Ti4In3B2 (space group P4/mmm) / DFT (r2SCAN) (remark: the magnetic order is undecided) / maximum atomic magnetic moment μ_max 0.33 μ_B / saturation magnetisation μ_0M_s 0.14 T / Fermi-level spin polarization magnitude 18 % / energy advantage of parallel spin alignment over the best alternative arrangement 0.0 meV per magnetic atom
VO (space group Pmmn, orthorhombic) / HSEsol / maximum atomic magnetic moment μ_max 2.09 μ_B / saturation magnetisation μ_0M_s 0.00 T / energy advantage of parallel spin alignment over the best alternative arrangement -420 meV per magnetic atom
Cr2CN (space group P63/mmc, hexagonal) / DFT (r2SCAN) / maximum atomic magnetic moment μ_max 1.85 μ_B / saturation magnetisation μ_0M_s 0.00 T / Fermi-level spin polarization magnitude 0.00 % / energy advantage of parallel spin alignment over the best alternative arrangement -148.9 meV per magnetic atom
FeRhO3 (space group P63/mmc) / hybrid DFT (HSE06) / maximum atomic magnetic moment μ_max 3.75 μ_B / saturation magnetisation μ_0M_s 0.00 T / energy advantage of parallel spin alignment over the best alternative arrangement -274 meV per magnetic atom
Sr3Co2O5Br2 (space group Cmce, orthorhombic) / HSE06+D3 / maximum atomic magnetic moment μ_max 2.88 μ_B / saturation magnetisation μ_0M_s 0.00 T / energy advantage of parallel spin alignment over the best alternative arrangement -262 meV per magnetic atom
CoMo6Te6 (space group C2/m) / r2SCAN+rVV10 (remark: the magnetic order is undecided) / maximum atomic magnetic moment μ_max 1.84 μ_B / saturation magnetisation μ_0M_s 0.07 T / Fermi-level spin polarization magnitude 8 % / energy advantage of parallel spin alignment over the best alternative arrangement 2 meV per magnetic atom
CuWF8 (space group P21, monoclinic) / r2SCAN+rVV10 / maximum atomic magnetic moment μ_max 0.74 μ_B / saturation magnetisation μ_0M_s 0.00 T / energy advantage of parallel spin alignment over the best alternative arrangement -29 meV per magnetic atom
Mn3Ir7Al6 (space group P4mm, tetragonal) / DFT (r2SCAN) / maximum atomic magnetic moment μ_max 3.74 μ_B / saturation magnetisation μ_0M_s 0.00 T / Fermi-level spin polarization magnitude 0.00 % / energy advantage of parallel spin alignment over the best alternative arrangement -105 meV per magnetic atom
K2Ba3Nb2Re2O13 (space group I4/mmm, tetragonal) / DFT (r2SCAN) / maximum atomic magnetic moment μ_max 0.99 μ_B / saturation magnetisation μ_0M_s 0.00 T / Fermi-level spin polarization magnitude 0.00 % / energy advantage of parallel spin alignment over the best alternative arrangement -258 meV per magnetic atom
VCu3P2 (space group Cm, monoclinic) / r2SCAN+rVV10 (remark: the magnetic order is undecided) / maximum atomic magnetic moment μ_max 0.79 μ_B / saturation magnetisation μ_0M_s 0.01 T / Fermi-level spin polarization magnitude 3 %
NiWN2 (space group P63/mmc, hexagonal) / DFT (r2SCAN) / maximum atomic magnetic moment μ_max 1.37 μ_B / saturation magnetisation μ_0M_s 0.00 T / energy advantage of parallel spin alignment over the best alternative arrangement -93 meV per magnetic atom
Li5NiN2 (space group P6/mmm) / DFT (r2SCAN) / maximum atomic magnetic moment μ_max 0.73 μ_B / saturation magnetisation μ_0M_s 0.14 T / Fermi-level spin polarization magnitude 97 % / energy advantage of parallel spin alignment over the best alternative arrangement 7 meV per magnetic atom
Li3Cu3MgNiO8 (space group R-3m, rhombohedral) / r2SCAN+U / maximum atomic magnetic moment μ_max 1.72 μ_B / saturation magnetisation μ_0M_s 0.67 T / energy advantage of parallel spin alignment over the best alternative arrangement 6.8 meV per magnetic atom
KLiTl3Lu3Cd3ZnMn2S13 (space group P3m1, trigonal) / DFT (r2SCAN) / maximum atomic magnetic moment μ_max 4.18 μ_B / saturation magnetisation μ_0M_s 0.00 T / energy advantage of parallel spin alignment over the best alternative arrangement -95 meV per magnetic atom
HfRuTaO7 (space group P21/c) / r2SCAN+rVV10 / maximum atomic magnetic moment μ_max 1.11 μ_B / energy advantage of parallel spin alignment over the best alternative arrangement -186 meV per magnetic atom
crednerite (CuMnO2) / r2SCAN+U+rVV10 / maximum atomic magnetic moment μ_max 3.34 μ_B / saturation magnetisation μ_0M_s 0.00 T / energy advantage of parallel spin alignment over the best alternative arrangement -32.4 meV per magnetic atom; vs experimental value: ordered moment 3.03 μB (for Mn, roughly, at 4 K, by neutron diffraction, on a powder)
Fe17Ti6O32 (space group P1, triclinic) / r2SCAN+U / maximum atomic magnetic moment μ_max 3.86 μ_B / saturation magnetisation μ_0M_s 0.00 T / energy advantage of parallel spin alignment over the best alternative arrangement -49 meV per magnetic atom
Cu2NiO3 (space group P-1, triclinic) / r2SCAN+U / maximum atomic magnetic moment μ_max 1.66 μ_B / saturation magnetisation μ_0M_s 0.00 T / energy advantage of parallel spin alignment over the best alternative arrangement -44 meV per magnetic atom
BaTi2O4 (space group P21/m) / r2SCAN+U / maximum atomic magnetic moment μ_max 0.65 μ_B
Fe3O4F (space group Cmcm, orthorhombic) / DFT (r2SCAN) / maximum atomic magnetic moment μ_max 3.71 μ_B / saturation magnetisation μ_0M_s 0.00 T / energy advantage of parallel spin alignment over the best alternative arrangement -291 meV per magnetic atom
Na4Fe3OsO12 (space group P-1) / r2SCAN+U / maximum atomic magnetic moment μ_max 3.55 μ_B / saturation magnetisation μ_0M_s 0.71 T / Fermi-level spin polarization magnitude 25 % / energy advantage of parallel spin alignment over the best alternative arrangement 41 meV per magnetic atom
LiNbO3-type MnTiO3 / r2SCAN+U / maximum atomic magnetic moment μ_max 4.16 μ_B / saturation magnetisation μ_0M_s 0.00 T / energy advantage of parallel spin alignment over the best alternative arrangement -22 meV per magnetic atom; vs experimental value: ordered moment 3.9 μB (for Mn, at 2 K, by neutron diffraction)
Y2AgNiO5 (space group P3) / r2SCAN+U (remark: the magnetic order is undecided) / maximum atomic magnetic moment μ_max 1.66 μ_B / saturation magnetisation μ_0M_s 0.10 T / Fermi-level spin polarization magnitude 100 % / energy advantage of parallel spin alignment over the best alternative arrangement 0.0 meV per magnetic atom
Cu6SnO8 (space group Fm-3m, cubic) / r2SCAN+U / maximum atomic magnetic moment μ_max 0.62 μ_B / saturation magnetisation μ_0M_s 0.00 T / energy advantage of parallel spin alignment over the best alternative arrangement -48 meV per magnetic atom
Ba6Hf4ReTcO18 (space group P2/m) / DFT (r2SCAN) / maximum atomic magnetic moment μ_max 1.67 μ_B / saturation magnetisation μ_0M_s 0.00 T / energy advantage of parallel spin alignment over the best alternative arrangement -52 meV per magnetic atom
VSb2Se7 (space group P-1) / r2SCAN+rVV10 / maximum atomic magnetic moment μ_max 1.18 μ_B / saturation magnetisation μ_0M_s 0.00 T / energy advantage of parallel spin alignment over the best alternative arrangement -115 meV per magnetic atom
GaTiO3 (space group C2, monoclinic) / r2SCAN+U / maximum atomic magnetic moment μ_max 0.66 μ_B / saturation magnetisation μ_0M_s 0.00 T / energy advantage of parallel spin alignment over the best alternative arrangement -17 meV per magnetic atom
InAlNbSe5 (space group C2/m, monoclinic) / r2SCAN+rVV10 (remark: the magnetic order is undecided) / maximum atomic magnetic moment μ_max 0.29 μ_B / saturation magnetisation μ_0M_s 0.00 T / Fermi-level spin polarization magnitude 0.00 % / energy advantage of parallel spin alignment over the best alternative arrangement -2 meV per magnetic atom
Ca2TaVO6 (space group P21/c) / DFT (r2SCAN) / maximum atomic magnetic moment μ_max 1.45 μ_B / saturation magnetisation μ_0M_s 0.00 T / energy advantage of parallel spin alignment over the best alternative arrangement -3 meV per magnetic atom
Cr2Ru3Al (space group P-3m1) / DFT (PBEsol) / maximum atomic magnetic moment μ_max 1.42 μ_B / saturation magnetisation μ_0M_s 0.00 T / Fermi-level spin polarization magnitude 0.00 % / energy advantage of parallel spin alignment over the best alternative arrangement -9 meV per magnetic atom
CuFeO2 (space group I-42d, tetragonal) / r2SCAN+U / maximum atomic magnetic moment μ_max 3.69 μ_B / saturation magnetisation μ_0M_s 0.00 T / energy advantage of parallel spin alignment over the best alternative arrangement -214 meV per magnetic atom; vs experimental value: CuFeO2 (delafossite, rhombohedral, R-3m): saturation moment per atom 1.25 μB (powder, in a saturating field, 8 K, pulsed-field magnetization); CuFeO2 (R-3m): ordered moment 4.4 μB (for Fe, by neutron diffraction)
MoSbO5 (space group Cc) / r2SCAN+rVV10 / maximum atomic magnetic moment μ_max 0.25 μ_B / saturation magnetisation μ_0M_s 0.00 T / energy advantage of parallel spin alignment over the best alternative arrangement -24 meV per magnetic atom